{"compound": "TaCoSi", "space_group": "F-43m", "system": "temperature: 300, bands: hse06, carriers: holes, doping: 19", "method": "AMSET without the carriers' screening of phonons (r²SCAN's bands fitted to HSE06's, with spin-orbit coupling)", "thermoelectric power from AMSET for 10¹⁹ holes/cm³ at 300 K [μV K⁻¹]": 317, "AMSET power factor S²σ at optimal hole doping at 300 K [μW/(cm K²)]": 42.0, "peak thermoelectric power factor (PF) for holes along the most favorable axis calculated with AMSET at 300 K [μW/(cm K²)]": 42.0, "best-to-worst-axis S²σ ratio at 300 K from AMSET, at the hole concentration that maximises the best-axis S²σ": 1.0, "p-type zT_max at 300 K for an assumed κ_lat": 0.64}
{"compound": "hexagonal magnesium hydroxybromide (Mg(OH)Br)", "space_group": "P6₃mc, no. 186", "method": "HSE06", "theoretical direct band gap [eV]": 4.09}
{"compound": "rhombohedral BeGaAsTe", "space_group": "R3m, no. 160", "method": "r2SCAN", "density ρ [g/cm³]": 5.14, "energy relative to competing phases [meV atom⁻¹]": 13, "cohesive energy [eV atom⁻¹]": 3.39}
{"compound": "hexagonal Mg₃MoAs₂S₂", "space_group": "P6₃/mmc, no. 194", "method": "r2SCAN", "remark": "without LO-TO splitting", "highest phonon wavenumber at q = 0 (without LO–TO splitting) [cm-1]": 411}
{"compound": "orthorhombic CaTa₃O₆", "space_group": "Immm, no. 71", "method": "r2SCAN", "optical transmission window width above the lowest-energy plasmon [eV]": 0.00, "hyperbolic bandwidth [eV]": 0.27, "CIE 1976 a,b chroma": 8, "perceptual lightness L*": 50, "CIELAB a*": 2, "b* (yellowness/blueness)": -7}
{"compound": "monoclinic Cs₄NiPdSbP₃", "space_group": "P2₁/m, no. 11", "method": "DD-RSH-CAM with spin-orbit coupling", "theoretical E_g [eV]": 1.63}
{"compound": "ZnGaAlGeAs4", "space_group": "I-4", "method": "r2SCAN", "formation energy from the elements [eV atom⁻¹]": -0.37}
{"compound": "rhombohedral ordered Sn₀.₇₅Ge₀.₂₅Te", "space_group": "R3m, no. 160", "method": "HSE06", "theoretical E_g [eV]": 0.33}
{"compound": "MgAl3Si6", "space_group": "Pmma", "method": "r2SCAN", "formation energy from the elements [eV atom⁻¹]": 0.08}
{"compound": "orthorhombic calcium gallate (CaGa₂O₄)", "space_group": "Pna2₁, no. 33", "method": "r²SCANh", "theoretical E_g [eV]": 4.69}
{"compound": "monoclinic SrAuO₂", "space_group": "C2/m, no. 12", "method": "an optimally tuned hybrid (PBE-based, with a spin-orbit correction)", "theoretical E_g,dir − E_g,fund (OT hybrid functional) [eV]": 0.00}
{"compound": "hexagonal AcCu₂Al₃", "space_group": "P6/mmm, no. 191", "method": "r2SCAN", "phonon-limited resistivity at 300 K along the most conductive direction (r2SCAN) [uOhm cm]": 14.25, "ρ_max/ρ_min over crystal directions in r2SCAN": 1.04, "phonon contribution to the resistivity at 77 K (Ziman formula, r2SCAN meta-GGA) [uOhm cm]": 2.30, "phonon-limited temperature coefficient of resistivity α (r2SCAN, 300 K) [% per K]": 0.369, "Drude transport lifetime τ_tr at T = 300 K [fs]": 14.8, "r2SCAN plasma frequency [eV]": 4.75}
{"compound": "Ag2ZnO2", "space_group": "I4/mmm", "method": "HSEsol", "mean atomic volume [A^3/atom]": 20.2}
{"compound": "monoclinic magnesium tungstate (MgWO₄)", "space_group": "C2/m, no. 12", "method": "r²SCANh, of the electrons alone, at long wavelengths", "double refraction": 0.074, "optical refractive index": 1.813, "measured": "MgWO4 (P2/c): refractive index = 2.0478 (at 633 nm, middle principal value, prism coupler)"}
{"compound": "monoclinic K₃NaGa₄O₈", "space_group": "P2₁/c, no. 14", "method": "r2SCAN", "density ρ [g/cm³]": 3.95, "energy relative to competing phases [meV atom⁻¹]": 0, "cohesive energy [eV atom⁻¹]": 4.38}
{"compound": "TiNiCu2", "space_group": "I4/mmm", "method": "r2SCAN", "formation energy from the elements [eV atom⁻¹]": -0.18}